Cs1 S4 Tl1 Y2 [P-6m2, #187], on the lattice of CsY2TlSe4; HSE06+BSE; refractive index at 589 nm including excitonic effects 2.604
Ga1 Pt2 Sr1 Ti1 [I-4m2, #119]; HSE06; ΔEf -0.87 eV atom⁻¹
Cd1 Mo1 N2 [P6_3/mmc, #194]; r²SCAN; ΔEf -0.18 eV atom⁻¹
β-cristobalite SiO2 [I-42d]; BKS (force field) (remark: doubtful); volume 16.9 A^3/atom; vs observed: SiO2 (P3221): volume = 12.58 Å³/atom (298 K, diffraction)